DFT results

Mo$_{3}$VGe$_{4}$Si$_{4}$ (#44) by SevenNet-0 (machine-learned potential) => Voigt–Reuss–Hill shear modulus 56.19 GPa, Young's modulus (Voigt–Reuss–Hill average) 152.6 GPa, ν$_{H}$ 0.358, longitudinal wave velocity of the polycrystalline aggregate 5.942 km s⁻¹, polycrystalline shear wave velocity 2.798 km s⁻¹, Debye temperature Θ$_{D}$ from the average sound velocity 386.2 K
AlFeO$_{3}$ (#155) by rigid-ion Morse (force field) (remark: not the ground state) => Voigt–Reuss–Hill shear modulus 126.8 GPa, Young's modulus (Voigt–Reuss–Hill average) 325.9 GPa, C11 437.0 GPa, C12 177.2 GPa, C13 157.6 GPa, C33 421.1 GPa
CaLiP (#189) by PET-OMat-S (machine-learned potential) => Voigt–Reuss–Hill shear modulus 38.37 GPa, Young's modulus (Voigt–Reuss–Hill average) 91.43 GPa, C11 88.63 GPa, C12 25.96 GPa, C13 25.77 GPa, C33 114.9 GPa
HgTe (F-43m) by LDA => Voigt–Reuss–Hill shear modulus 15.73 GPa, Young's modulus (Voigt–Reuss–Hill average) 42.99 GPa, C44 23.56 GPa, polycrystalline shear wave velocity 1.395 km s⁻¹, Debye temperature Θ$_{D}$ from the average sound velocity 144.9 K; vs measured: shear modulus = 14.7 GPa, Young's modulus = 39.4 GPa (290 K, Hill average from single-crystal stiffnesses), C44 = 21.23 GPa (sphalerite, 300 K), Debye temperature = 141.5 K
SiGe (#119) by Tersoff (force field) => Voigt–Reuss–Hill shear modulus 55.49 GPa, Young's modulus (Voigt–Reuss–Hill average) 137.1 GPa, C11 168.8 GPa, C12 31.78 GPa, C13 59.21 GPa, C33 138.4 GPa
In$_{5}$NP$_{3}$As (#44) by GFN1-xTB (tight binding) => Voigt–Reuss–Hill shear modulus 21.21 GPa, Young's modulus (Voigt–Reuss–Hill average) 57.34 GPa, ν$_{H}$ 0.352, theoretical Vickers hardness (H$_{v}$, empirical model) 3.202 GPa, longitudinal wave velocity of the polycrystalline aggregate 4.274 km s⁻¹, polycrystalline shear wave velocity 2.043 km s⁻¹
Co4N (Pm-3m), on the lattice of Mn4N by SevenNet-l3i5 (machine-learned potential) => Voigt–Reuss–Hill shear modulus 45.00 GPa, Young's modulus (Voigt–Reuss–Hill average) 125.5 GPa, C11 261.1 GPa, C12 165.2 GPa, C44 43.15 GPa, ν$_{H}$ 0.394
wurtzite InP (P63mc) by LDA => Voigt–Reuss–Hill shear modulus 33.42 GPa, Young's modulus (Voigt–Reuss–Hill average) 86.61 GPa, ΔE relative to the ZB phase 6.80 meV/atom, ν$_{H}$ 0.296, theoretical Vickers hardness (H$_{v}$, empirical model) 5.047 GPa; vs measured: InP (F-43m): shear modulus = 33 GPa, Young's modulus = 86 GPa, Poisson's ratio = 0.36; InP (zincblende, F-43m): hardness = 520 kgf/mm²
ScYAs$_{2}$ (#123) by MACE-MPA-0 (machine-learned potential) => Voigt–Reuss–Hill shear modulus 51.22 GPa, Young's modulus (Voigt–Reuss–Hill average) 126.3 GPa, C11 144.0 GPa, C12 59.56 GPa, C13 31.12 GPa, C33 179.7 GPa
HfSSe (#156) by optB88-vdW => Voigt–Reuss–Hill shear modulus 25.55 GPa, Young's modulus (Voigt–Reuss–Hill average) 62.91 GPa, C11 134.1 GPa, C12 27.46 GPa, C13 11.41 GPa
GaIn$_{3}$Se$_{3}$S (#156) by PET-OMAD-S+D3(BJ) (machine-learned potential) => Voigt–Reuss–Hill shear modulus 17.40 GPa, Young's modulus (Voigt–Reuss–Hill average) 44.94 GPa, C11 74.93 GPa, C12 27.38 GPa, C13 17.55 GPa, C33 54.40 GPa
Cd3SnS4 (Cmmm) by PET-OMat-S (machine-learned potential) => Voigt–Reuss–Hill shear modulus 28.61 GPa, Young's modulus (Voigt–Reuss–Hill average) 74.61 GPa, ν$_{H}$ 0.304, longitudinal wave velocity of the polycrystalline aggregate 4.277 km s⁻¹, polycrystalline shear wave velocity 2.270 km s⁻¹, Debye temperature Θ$_{D}$ from the average sound velocity 270.2 K
AlGaLi$_{2}$Ge$_{2}$ (#160) by SevenNet-l3i5+D3(BJ) (machine-learned potential) => Voigt–Reuss–Hill shear modulus 30.77 GPa, Young's modulus (Voigt–Reuss–Hill average) 80.55 GPa, C11 114.4 GPa, C12 50.12 GPa, C13 46.11 GPa, C33 119.2 GPa
AlGaN$_{2}$ (#123) by PET-OMat-S (machine-learned potential) => Voigt–Reuss–Hill shear modulus 161.2 GPa, Young's modulus (Voigt–Reuss–Hill average) 385.9 GPa, C11 480.1 GPa, C12 9.12 GPa, C13 149.3 GPa, C33 336.9 GPa
CuTaO3 (R-3c) by PBEsol => Voigt–Reuss–Hill shear modulus 56.45 GPa, Young's modulus (Voigt–Reuss–Hill average) 156.9 GPa, Γ-point frequency of the computational cell's topmost phonon branch 831.7 cm⁻¹, ν$_{H}$ 0.390, longitudinal wave velocity of the polycrystalline aggregate 5.944 km s⁻¹, polycrystalline shear wave velocity 2.523 km s⁻¹
WO3 (Pm-3m) by PBEsol => Voigt–Reuss–Hill shear modulus 130.7 GPa, Young's modulus (Voigt–Reuss–Hill average) 333.1 GPa, total energy with respect to the P4/nmm structure 17.02 meV/atom, ν$_{H}$ 0.275, longitudinal wave velocity of the polycrystalline aggregate 7.771 km s⁻¹